{"formula": "AgZnScS3", "sg": "R3m", "xc": "r2SCAN, at 0 K, by one route", "spontaneous polarisation [μC/cm²]": 5.0}
{"formula": "MgHgCd", "sg": "Amm2", "xc": "DFT-r2SCAN", "width of the hyperbolic range of photon energy [eV]": 0.00, "chroma C*": 1, "lightness L*": 94, "redness a*": -1, "yellowness b*": 0.00, "least plasma energy over polarisations [eV]": 6.30}
{"formula": "SrZn₃ZrN₄", "sg": "P4₂/m", "xc": "DFT-r2SCAN", "volume [Å³/atom]": 13.5}
{"formula": "K₃SBr", "sg": "Pm3̄m", "xc": "r2SCAN+rVV10", "volume [Å³/atom]": 41.3}
{"formula": "HfZrSe₂S₄", "sg": "Pm", "xc": "r2SCAN+rVV10, averaged at 300 K", "mean hole mass [mₑ]": 1.61}
{"formula": "CsBO2", "sg": "Cmc21", "xc": "r2SCAN, of the electrons alone, at long wavelengths", "refractive index": 1.595, "birefringence": 0.072}
{"formula": "TlSeCN", "sg": "P4/nmm", "xc": "DFT-HSE06", "calculated least direct gap [eV]": 3.18}
{"formula": "NaTlBa₂Te₄", "sg": "I4̄2m", "xc": "DFT-r2SCAN", "remark": "without LO-TO splitting", "highest zone-center phonon frequency [cm-1]": 142}
{"formula": "Sr(HF₂)F", "sg": "P4/nmm", "xc": "DFT-HSE06", "calculated least direct gap [eV]": 9.37}
{"formula": "PbLuCuSe2S", "sg": "Cmcm", "xc": "an optimally tuned hybrid (PBE-based, with a spin-orbit correction)", "calculated excess of the least direct gap over the band gap, by the optimally tuned hybrid [eV]": 0.32}
{"formula": "Mg6CoGe2H6", "sg": "I4/mmm", "xc": "DFT-r2SCAN", "volume [Å³/atom]": 12.8}
{"formula": "Bi₂Se₃", "sg": "C2/c", "xc": "DFT-HSE06", "calculated band gap [eV]": 0.79, "experimental value": "Bi2Se3 (rhombohedral alpha, R-3m): band gap 0.35 eV"}